First-principles data

MACE-MPA-0 (machine-learned potential) gives Co$_2$Sc$_7$Se$_2$ [Imm2, no. 44] a volume of 20 Å³/atom. r2SCAN predicts that Li3AcAs2 [C2/m] has a volume of 21 Å³/atom. r2SCAN predicts that RuRhAl2 [Fm-3m] has a volume of 13 Å³/atom. r2SCAN predicts that Ir$_3$VCa$_2$ [P6$_3$/mmc, no. 194] has a volume of 18 Å³/atom. TM predicts that NiSrBaSbO$_6$ [F-43m, no. 216] has a volume of 13 Å³/atom. vdW-DF3-opt1 gives Si$_4$CGe$_3$ [Cm, no. 8] a volume of 18 Å³/atom. PBEsol predicts that Au$_2$CoLa$_5$ [Pbam, no. 55] has a volume of 28 Å³/atom. HSE06 predicts that BeMg₂TeSeS [Cm] has a volume of 24 Å³/atom. revTPSS predicts that SiSO [I212121] has a volume of 19 Å³/atom. rMS-RPBEl gives ilmenite-type zinc metagermanate [R-3, no. 148] a volume of 10 Å³/atom. r2SCAN predicts that ordered BeHg$_{0.5}$Zn$_{0.5}$S$_2$ [Cm, no. 8] has a volume of 18 Å³/atom. r²SCAN+D3(BJ)-ATM gives AlWNbTi [P4mm, no. 99] a volume of 16 Å³/atom. When Ca2SiO4 (P21/c) is measured, the volume is 12.36 Å³/atom (diffraction). SevenNet-l3i5 (machine-learned potential) predicts that C2S (Ca$_2$SiO$_4$) [C2/c, no. 15] has a volume of 14 Å³/atom. PBEsol predicts that ordered CdS$_{0.25}$Te$_{0.75}$ [Cm, no. 8] has a volume of 31 Å³/atom. HSE06 predicts that CdAg$_2$GeSTe$_3$ [Cm, no. 8] has a volume of 30 Å³/atom. r2SCAN gives Zn$_4$Mg$_2$S$_5$Te [Cm, no. 8] a volume of 22 Å³/atom. PET-MAD-S 1.6+D3(BJ) (machine-learned potential) gives Ac$_2$SrS$_2$H$_4$ [I4/mmm, no. 139] a volume of 19 Å³/atom. PBEsol predicts that BaMoWO6 [P312] has a volume of 15 Å³/atom. PBEsol predicts that Sn$_4$PtIrCaSr [Amm2, no. 38] has a volume of 23 Å³/atom. PBEsol gives MnNi2 [I41/amd] a volume of 11 Å³/atom. MACE-MPA-0 (machine-learned potential) gives ordered InAs$_{0.6}$Sb$_{0.4}$ [C2/m, no. 12] a volume of 26 Å³/atom. SevenNet-0 (machine-learned potential) predicts that Ca$_2$Sr$_4$SSe$_3$Te$_2$ [C2/m, no. 12] has a volume of 32 Å³/atom. MACE-MPA-0 (machine-learned potential) gives KNa2LaI6 [R3] a volume of 45 Å³/atom. r2SCAN gives Zr3ScIr6In4 [Pm] a volume of 19 Å³/atom.